Simulation summary

| Compound | Space group | Case | experiment | Theory | Result |
|---|---|---|---|---|---|
| spinel magnesium cobaltite | - | temperature: 300 | - | PBEsol | lattice thermal conductivity in its best direction at 300 K by the Boltzmann equation in PBEsol 50.95 W/(m K); mean lattice thermal conductivity with one isotope of each element at 300 K by the Boltzmann equation in PBEsol 51.44 W/(m K); share of the heat-carrying phonons' scattering that is by four-phonon collisions at 300 K by the Boltzmann equation in PBEsol 2.7 %; free path beyond which half of the heat is carried at 300 K by the Boltzmann equation in PBEsol 179.7 nm; lattice thermal conductivity along a at 300 K by the Boltzmann equation in PBEsol 50.95 W/(m K); lattice thermal conductivity along b at 300 K by the Boltzmann equation in PBEsol 50.95 W/(m K) |
| Nb3O5F4 | P1 | - | - | r2SCAN+rVV10 | formation energy -3.12 eV per atom |
| ScHf3B2BiS | P3m1 | - | - | r²SCAN | density 9.83 g/cm³; states at Fermi level 0.288 per eV per atom |
| potassium graphite (KC8) | - | - | - | r²SCAN | shear modulus 78 GPa; Young's modulus 190 GPa |
| MgNiO2 | R-3m | - | - | HSE06, on the structure from r2SCAN+U, of the electrons alone, at long wavelengths | birefringence 0.029; refractive index 1.943 |
| HfMn2Co3Sb3 | Imm2 | - | - | r²SCAN | net magnetic moment 0.67 μB per atom |
| zinc monoarsenide | Pbca | temperature: 900, bands: hse06, carriers: holes, doping: 19 | - | derived from AMSET without the carriers' screening of phonons (r2SCAN's bands fitted to HSE06's, with spin-orbit coupling), and from the phonons' Boltzmann equation (r2SCAN) | peak figure of merit with holes at 900 K for the lattice scaled from 300 K 1.30 |
| anatase-type tantalum oxide nitride | - | - | - | r²SCAN | density 8.93 g/cm³; energy above competing phases 75 meV/atom; cohesive energy 7.27 eV/atom |
| SnAs3 | Pnnm | - | - | r²SCAN | calculated band gap 0.61 eV |
| DyIr3Be2 | P6/mmm | - | - | r²SCAN | shear modulus 82 GPa; Young's modulus 217 GPa |
| orthorhombic palladium disulfide | - | - | - | rev-vdW-DF2 | net magnetic moment 0.00 μB per atom |
| Ca2LaNdO4 | Imma | - | - | r²SCAN | shear modulus 71 GPa; Young's modulus 179 GPa |
| Bi2O3 | Pbca | - | Bi2O3 (P-421c): volume = 16.88 Å³/atom (diffraction) | PBEsol | volume 17.7 Å³ per atom |
| rock-salt NbC | Fm-3m | - | - | PBEsol | logarithmic mean energy of the phonons that couple 28.8 meV; London penetration depth without defects 35 nm; coherence length without defects 54 nm; spread of the superconducting gap over the Fermi surface 28 %; product of λ and the phonons' mean square energy 1312 meV² |
| layered LiTiO2 | R-3m | - | - | r²SCAN | contrast of the reflectance between polarisations at 633 nm 38 points; mean ε2 of the transitions between bands from 800 to 2500 nm 3.4; mean absorption of a small sphere in water from 700 to 1350 nm 31.2 μm² per μm³; mean absorption of a small sphere in water from 400 to 700 nm 4.6 μm² per μm³ |
| Hf3Ti2SiO12 | I4_1/a | - | - | HSE06 | calculated band gap 4.94 eV |